{"formula": "PtOF2", "sg": "Pbcn", "xc": "r2SCAN+rVV10", "cell volume per atom [Å³/atom]": 12}
{"formula": "tetragonal Mn2BiSb", "sg": "P4mm", "xc": "DFT-r2SCAN", "cell volume per atom [Å³/atom]": 29}
{"formula": "rhombohedral Sb2TeSe2", "sg": "R-3m", "xc": "vdW-DF-cx", "cell volume per atom [Å³/atom]": 28, "experiment": "Sb2TeSe2 (R3m): volume = 28.79 Å³/atom (diffraction)"}
{"formula": "orthorhombic Ta3B", "sg": "Pmmm", "xc": "DFT-r2SCAN", "cell volume per atom [Å³/atom]": 15}
{"formula": "tetragonal VMnIn2", "sg": "P4/mmm", "xc": "DFT-r2SCAN", "cell volume per atom [Å³/atom]": 19}
{"formula": "MnTe", "sg": "F-43m", "xc": "r2SCAN+rVV10", "cell volume per atom [Å³/atom]": 31, "experiment": "MnTe (P63/mmc): volume = 25.20 Å³/atom (diffraction)"}
{"formula": "TbTe", "sg": "P4/nmm", "xc": "DFT-r2SCAN", "cell volume per atom [Å³/atom]": 29, "experiment": "TbTe (Fm-3m): volume = 28.51 Å³/atom (diffraction)"}
{"formula": "monoclinic LiAgFeNbO5", "sg": "C2", "xc": "DFT-r2SCAN", "cell volume per atom [Å³/atom]": 12}